{"compound": "CdZnSeTe", "space_group": "No. 160", "system": "-2.4% biaxial strain in the (10-10) plane", "method": "r2SCAN", "strain energy per atom [meV/atom]": 8.596, "mean in-plane stress (negative in compression) [GPa]": -1.993}
{"compound": "MgZrO3", "space_group": "I4/mcm", "method": "PBEsol", "volume [Å³ per atom]": 12}
{"compound": "TiSiC₂", "space_group": "No. 186", "system": "-3% uniaxial strain along [0001]", "method": "PBE", "strain energy per atom [meV/atom]": 10.71, "σ_uniaxial (tensile > 0) [GPa]": -9.423}
{"compound": "TiMo₃N₄", "space_group": "No. 164", "system": "-2% biaxial strain in the (0001) plane", "method": "LDA", "lattice strain Δd/d_0 of the (0001) planes [%]": 1.045}
{"compound": "Ge₂Si₉C", "space_group": "No. 156", "method": "GFN1-xTB (tight binding)", "polycrystalline shear modulus in the Voigt-Reuss-Hill approximation [GPa]": 32.25, "Hill-averaged Young's modulus [GPa]": 87.16, "elastic constant C11 [GPa]": 140.6, "elastic constant C12 [GPa]": 88.07, "elastic constant C13 [GPa]": 57.97, "elastic constant C33 [GPa]": 190.0}
{"compound": "InSe", "system": "sheet, +2% biaxial strain in its plane", "method": "PET-MAD-S 1.6 (machine-learned potential)", "remark": "without LO-TO splitting", "ω_max(Γ) [cm⁻¹]": 222}
{"compound": "BaPbTi₂O₆", "space_group": "No. 38", "system": "+0.8% uniaxial strain along [001]", "method": "PBEsol", "d_max from Ba to its first coordination shell [Å]": 2.956, "⟨ε_⊥⟩ [%]": -0.110}
{"compound": "SnSSe", "space_group": "P2/m", "method": "PBE+D3", "frequency of the lowest Γ-point optical mode (negative values denote imaginary frequencies) [cm⁻¹]": 65.11}
{"compound": "2H-tungsten(IV) selenide", "system": "+2.4% biaxial strain in the (0001) plane", "measured": "unstrained WSe2 (P63/mmc): volume 20.26 Å³/atom (diffraction)", "method": "r2SCAN+rVV10", "volume [Å³ per atom]": 21}
{"compound": "Mn₃FeNi₄", "space_group": "No. 123", "method": "PET-OMat-S (machine-learned potential)", "polycrystalline shear modulus in the Voigt-Reuss-Hill approximation [GPa]": 55.53, "Hill-averaged Young's modulus [GPa]": 147.7, "elastic constant C11 [GPa]": 213.0, "elastic constant C12 [GPa]": 68.97, "elastic constant C13 [GPa]": 148.3, "elastic constant C33 [GPa]": 198.9}
{"compound": "TiTaO4", "space_group": "Cmmm", "method": "SevenNet-l3i5 (machine-learned potential)", "E_form [eV per atom]": -2.8}
{"compound": "Sn3SiO8", "space_group": "Cmmm", "system": "+2% uniaxial strain along [001]", "method": "PBE", "calculated minimum direct band gap [eV]": 0.816}